crystal & space group & case & functional & remark & top optical phonon [cm-1] & experiment \\
\hline
magnesium zinc oxide (Mg₃ZnO₄) & Pm-3m & - & DFT-PBEsol & without LO-TO splitting & 517 & - \\
HfSnS₂Se₂ & P2/m & under biaxial strain of -1.5% in the (100) plane & PET-OMat-S+D3(BJ) (machine-learned potential) & without LO-TO splitting & 317 & - \\
scandium lutetium aluminum oxide (ScLuAl₂O₆) & P-3m1 & - & DFT-PBE & without LO-TO splitting & 783 & - \\
α-cristobalite-like CO₂ & - & - & DFT-r2SCAN & without LO-TO splitting & 1265 & CO2 (alpha-CO2 (cubic), Pa-3): highest zone-centre phonon = 2344 cm⁻¹ (film, 65 K, infrared transmission spectroscopy) \\
rock-salt HfC & Fm-3m & - & optB88-vdW & without LO-TO splitting & 421 & - \\
HfNb₂CN₂ & P3m1 & - & PET-OMAD-S (machine-learned potential) & without LO-TO splitting & 638 & - \\
HfMoN2 & P4/mmm & on the lattice of HfZrN2 & DFT-PBEsol & without LO-TO splitting & 403 & - \\
anatase-type ZrO₂ & I4₁/amd & uniaxial strain ε = +3% along [001] & DFT-PBEsol & without LO-TO splitting & 628 & unstrained ZrO2 (monoclinic, P21/c): highest zone-centre phonon = 753 cm⁻¹ (powder, Raman spectroscopy) \\